{"compound": "ordered Ge0.4Si0.6", "space_group": "#12", "system": "at the lattice parameters of Sn2Si3", "method": "r2SCAN meta-GGA", "calculated smallest direct gap [eV]": 0.527}
{"compound": "orthorhombic NaOH", "system": "under 1.5 GPa", "method": "SevenNet-0 (machine-learned potential)", "atomic volume [Å3/atom]": 11, "measured": "NaOH (P21/m) at ambient pressure: volume = 10.98 Å³/atom (diffraction)"}
{"compound": "InGaNAs", "space_group": "#160", "method": "HSE03", "calculated E_gap [eV]": 0.0}
{"compound": "MgHgS2", "space_group": "R3m", "method": "GLLB-SC", "harmonic mean of the directional hole effective masses [m_e]": 0.410}
{"compound": "nickel platinum silicide (NiPt3Si4)", "space_group": "#6", "system": "under biaxial strain of -1.2% in the (001) plane", "method": "MACE-MPA-0 (machine-learned potential)", "atomic volume [Å3/atom]": 14}
{"compound": "HgGeSb2", "space_group": "#160", "system": "+1.6% [0001] uniaxial strain", "method": "r2SCAN+SOC", "electronic density of states near the Fermi level (within about 0.2 eV) [states/eV per atom]": 0.283}
{"compound": "ordered GeSe0.5Te0.5", "space_group": "#11", "system": "sheared by +2.4% between the [010] and [100] axes", "method": "rev-vdW-DF2", "calculated E_gap [eV]": 0.2}
{"compound": "tantalum nickel silicide (TaNiSi)", "space_group": "#62", "method": "DFT (PBE)", "net spin moment [μB/atom]": 0.0}
{"compound": "hafnium platinum palladium germanide (HfPtPd2Ge2)", "space_group": "#10", "method": "DFT (PBE)", "formation energy [eV per atom]": -0.5}
{"compound": "sodium gold copper phosphide (Na4AuCuP2)", "space_group": "#12", "system": "under biaxial strain of +3% in the (100) plane", "method": "SevenNet-0 (machine-learned potential)", "strain energy Es [meV/atom]": 5.786, "average in-plane normal stress (+ tensile, − compressive) [GPa]": 1.381}
{"compound": "Mg4H7F", "space_group": "#38", "system": "-1% [010] uniaxial strain", "method": "PET-MAD-S 1.6 (machine-learned potential)", "atomic volume [Å3/atom]": 10}
{"compound": "ordered Mg0.5Zn0.5O", "space_group": "#160", "system": "under biaxial strain of -1.2% in the (0001) plane", "method": "PBE0@PBE", "calculated smallest direct gap [eV]": 4.217, "measured": "Mg0.5Zn0.5O (alloy, P63mc): band gap = 4.5 eV (film)"}
{"compound": "ordered Si0.5Ge0.5O2", "space_group": "#65", "method": "PBEsol0", "calculated E_gap [eV]": 5.8}
{"compound": "Al3GaO6", "space_group": "R3", "method": "rSCAN", "calculated E_gap [eV]": 5.6, "measured": "Al3GaO6 (alloy, R-3c): band gap = 7.88 eV (film, XPS energy-loss onset)"}
{"compound": "ordered GaP0.2As0.8", "space_group": "#119", "method": "DFT (PBEsol)", "harmonic mean of the directional hole effective masses [m_e]": 0.098}
{"compound": "cadmium tin oxide (CdSnO2)", "space_group": "#99", "method": "HSE06@PBE", "calculated E_gap [eV]": 1.2}